formula; symmetry; system; method; remark; result; measured
Cs5Cd2As3; I4/mmm; -; PET-OMat-S (machine-learned potential); -; "Hill-averaged shear modulus G_H 7.66 GPa; Hill-averaged Young's modulus 20.08 GPa; elastic constant C11 23.49 GPa; elastic constant C12 17.26 GPa; elastic constant C13 11.07 GPa; elastic constant C33 33.51 GPa"; -
monoclinic In3AlO6; Cm; -; MACE-MPA-0 (machine-learned potential); -; "Hill-averaged shear modulus G_H 44.56 GPa; Hill-averaged Young's modulus 117.8 GPa; polycrystalline Poisson's ratio ν (Hill average) 0.321; speed of sound (longitudinal, polycrystalline) 5.391 km s⁻¹; aggregate shear-wave velocity V_S 2.768 km s⁻¹; elastic-constant Debye temperature T_D 389.1 K"; -
ZrHf5N6; C2/m; -; AM05; -; near-Fermi-level density of states (DOS, window half-width ≈ 0.4 eV) 0.277 states/eV per atom; -
monoclinic W4Se5Te3; Cm; -; SevenNet-0+D3(BJ) (machine-learned potential); -; "Hill-averaged shear modulus G_H 15.97 GPa; Hill-averaged Young's modulus 43.79 GPa; polycrystalline Poisson's ratio ν (Hill average) 0.371"; -
LaYLu2O6; Pm; -2% uniaxial strain along [100]; revTPSS; -; volume per atom 13.2 A^3/atom; -
tetragonal SrPbTi2O6; I4mm; -; PBE+U; doubtful; m_h* (harmonic average over directions) 1.021 m₀; -
hexagonal NaLiBa2Bi2; P-62m; -; PBE+D3(BJ); -; volume per atom 34.3 A^3/atom; -
trigonal RbAgCl2; P-3m1; -; PBE+D3(BJ); -; frequency of the lowest Γ-point optical mode (negative values denote imaginary frequencies) 50.67 cm⁻¹; -
tetragonal Sc4AlN5; I4/mmm; -; PET-OMAD-S (machine-learned potential); -; volume per atom 10.7 A^3/atom; -
orthorhombic Hf2GaAl; Cmmm; -1% (010) biaxial strain; GGA-PBE; -; "a 5.949 Å; lattice constant b 8.308 Å; lattice constant c 2.983 Å; density ρ 10.22 g/cm³; avg. NN distance r_NN 2.958 Å; shortest Ga nearest-neighbour distance 2.958 Å"; -
rhombohedral sodium niobate; R3c; -; GGA-PBEsol; -; "elastic constant C44 42.36 GPa; polycrystalline Poisson's ratio ν (Hill average) 0.301; speed of sound (longitudinal, polycrystalline) 6.445 km s⁻¹; aggregate shear-wave velocity V_S 3.436 km s⁻¹; elastic-constant Debye temperature T_D 500.3 K"; -
SbFeO2F2; C2/c; +2% biaxial strain in the (100) plane; BLYP+U; -; maximum site-projected spin moment 4.384 Bohr magnetons; -
orthorhombic scandium niobate (ScNbO4); Cmmm; -; GGA-PBE; -; frequency of the lowest Γ-point optical mode (negative values denote imaginary frequencies) -150.2 cm⁻¹; -
NaCl-type tin monosulfide; -; -; optB88-vdW; -; "Hill-averaged shear modulus G_H 30.55 GPa; Hill-averaged Young's modulus 76.63 GPa; elastic constant C11 124.3 GPa; elastic constant C12 15.78 GPa; elastic constant C44 20.38 GPa; polycrystalline Poisson's ratio ν (Hill average) 0.254"; SnS (Pnma): shear modulus 23.11 GPa (polycrystal, 97% dense, ultrasonic speeds), Young's modulus 39.6 GPa (ultrasonic pulse echo), Poisson's ratio 0.251 (polycrystal, 97% dense, ultrasonic longitudinal and transverse speeds)
cubic carbon (C); Fd-3m; -3% (001) biaxial strain; LDA (VWN); -; calculated direct gap E_g,dir 5.364 eV; unstrained C (diamond, Fd-3m): smallest direct gap 7.0 eV (approximate, optical spectrum threshold)
orthorhombic Ge2N2O; Cmc21; -; GGA-PBEsol; doubtful: it includes the strain energy of another functional's geometry; E_f -0.59 eV/atom; -
tetragonal SnGeS4; I-4; -; GGA-PBEsol; -; volume per atom 25.4 A^3/atom; -
rhombohedral MnFeTi2O6; R3; -; HSE; -; magnetic moment per atom 0.10 μB per atom; -
CSi2O6; C222; at 2 GPa; GGA-PBEsol; -; "a 4.862 Å; lattice constant b 8.100 Å; lattice constant c 5.236 Å; density ρ 2.644 g/cm³; avg. NN distance r_NN 1.476 Å; mean distance d_avg of the 4 nearest atoms from the C site 1.371 Å"; -
trigonal HfMo3N4; P-3m1; -3% (0001) biaxial strain; optB88-vdW; -; calculated E_gap 0.00 eV; -
monoclinic Ti4Nb4Si5Ge3; Pm; +0.75% [100] uniaxial strain; GGA-PBEsol; -; volume per atom 15.4 A^3/atom; -
Mn2Fe2PdNi11; Amm2; +2% biaxial strain in the (100) plane, other dimensions held; GGA-PBEsol; -; "near-Fermi-level density of states (DOS, window half-width ≈ 0.4 eV) 0.851 states/eV per atom; DOS spin polarization near E_F -27.95 %; maximum site-projected spin moment 3.373 Bohr magnetons; strain energy per atom 11.74 meV per atom; mean in-plane stress (negative in compression) 8.195 GPa"; -
olivine lithium iron arsenate; Pnma; -; GGA-PBEsol; not the ground state; "density ρ 4.354 g/cm³; avg. NN distance r_NN 1.818 Å; a 10.48 Å; lattice constant b 6.015 Å; lattice constant c 4.880 Å; mean distance d_avg of the 4 nearest atoms from the As site 1.731 Å"; -
Y3Sc4AlN8; Pmmm; -; GGA-PBEsol; -; bulk elastic modulus 192 GPa; -
In3Ga2AlP6; Cm; -; PET-OMAD-S (machine-learned potential); -; "Hill-averaged shear modulus G_H 34.92 GPa; Hill-averaged Young's modulus 90.02 GPa"; -
AlB5N6; P-62m; -4.5% uniaxial strain along [1-100]; PET-OMat-S+D3(BJ) (machine-learned potential); -; "strain energy per atom 42.12 meV per atom; longitudinal stress in uniaxial tension (+) or compression (−) -32.98 GPa"; -
tetragonal aluminium phosphate (AlPO4); I-4; -2% (001) biaxial strain; r²SCAN; -; static ε_r 3.7; unstrained AlPO4 (phase not stated): static permittivity 3 (microwave dielectric ceramic)
Mg4GeSiO8; P3m1; -; GGA-PBEsol; -; conduction-band effective mass 0.41 m₀; -
hexagonal sodium antimonide; P63/mmc; pressure: 1 GPa; r²SCAN; -; "a 5.244 Å; lattice constant c 9.322 Å; density ρ 2.853 g/cm³; avg. NN distance r_NN 3.065 Å; shortest Sb nearest-neighbour distance 3.028 Å; longest Sb bond length in the first coordination shell 3.402 Å"; "Na3Sb (Na3As type, P63/mmc) at ambient pressure: density 2.67 g/cm³; Na3Sb (α, hexagonal, P63/mmc) at ambient pressure: a = 5.36, c = 9.5 Å"
rhombohedral Rb4SrNi3F12; R-3m; -; PBE+U; -; magnetic moment per atom 0.30 μB per atom; -
tetragonal CdHg4S5; I-4m2; -; MACE-MPA-0+D3(BJ) (machine-learned potential); -; volume per atom 25.9 A^3/atom; -
trigonal LiLaV3O8; P3; -; r²SCAN; -; maximum site-projected spin moment 1.010 Bohr magnetons; -